DFT results

Ti5CuNi2 in I4/mmm, tetragonal
functional: r2SCAN+rVV10
energy of formation: -0.11 eV/atom

AgSi2Bi2As in Cc, monoclinic
functional: r2SCAN
mean distance from As to its 4 nearest neighbours: 2.478 Å
mean distance from Bi to its 4 nearest neighbours: 2.742 Å

La8P3Se5 in R-3m, rhombohedral, neutral V_Se (site 3 of 3), 32-atom cell, from the pure elements
functional: PBEsol
defect formation energy: 4.58 eV

BaAg2Ge2 in I4/mmm, tetragonal
functional: PET-OMat-S (machine-learned potential)
volume: 23.7 Å³/atom
experiment: volume 22.42 Å³/atom (diffraction)

BaCa2Mg2In2 in R-3m, Ge substituting for In, 1 in 8
functional: PBEsol
density of states within about 0.4 eV of the Fermi level: 0.600 states/eV per atom

Ni3ZnAl2 in P4/mmm, (110) surface, 6.1 Å film
functional: r2SCAN
density of states within about 0.2 eV of the Fermi level: 0.415 states/eV per atom

YbCuAs2 in P4/nmm, tetragonal, Ge_As (8-fold site), 1 in 16
functional: r2SCAN
lattice constant a: 3.891 Å
lattice constant c: 9.771 Å
mean distance from the doped site to its 8 nearest neighbours: 2.895 Å
change in volume per atom: 0.041 %

D0c Pt3Al, W_Pt (site 1 of 2), 16.7% W
functional: AM05
density of states within about 0.4 eV of the Fermi level: 0.857 states/eV per atom

CoNi2Te2 in Ibam, (010) surface, 15.5 Å film
functional: PBEsol
surface energy: 0.48 J/m2

Sc4GeCBi in P21/m, monoclinic
functional: r2SCAN+SOC
density of states within about 0.4 eV of the Fermi level: 0.595 states/eV per atom

Fe2Co8Ni5Pd in Cm, monoclinic
functional: BEEF-vdW
density of states within about 0.4 eV of the Fermi level: 1.070 states/eV per atom
spin polarisation near the Fermi level: -70.79 %
largest spin moment on one atom: 2.670 μB

hexagonal tantalum diboride(10-11) slab, 16.6 Å film
functional: HSE06
work function: 4.40 eV
experiment: TaB2 (P6/mmm): work function 4.09 eV (298 K)

TiVC in I-42d, (110) surface, 4.8 Å film
functional: r2SCAN
remark: doubtful: the cells may be in different spin or electronic states, so their differences needn't come from the stated change
surface energy: 3.02 J/m2

IrAg2Zn8 in Immm, orthorhombic, Pt_Ag, 1 in 8
functional: mBEEF
remark: doubtful: it includes the strain energy of another functional's geometry
substitution energy: -1.61 eV

CaNi3Si2 in P6/mmm, hexagonal, neutral V_Si, 36-atom cell, from the pure elements
functional: PBEsol
defect formation energy: 2.25 eV

SrCa7N4H4 in R3m, rhombohedral
functional: PBEsol
remark: doubtful
hole mass (harmonic mean over directions): 3.020 m_e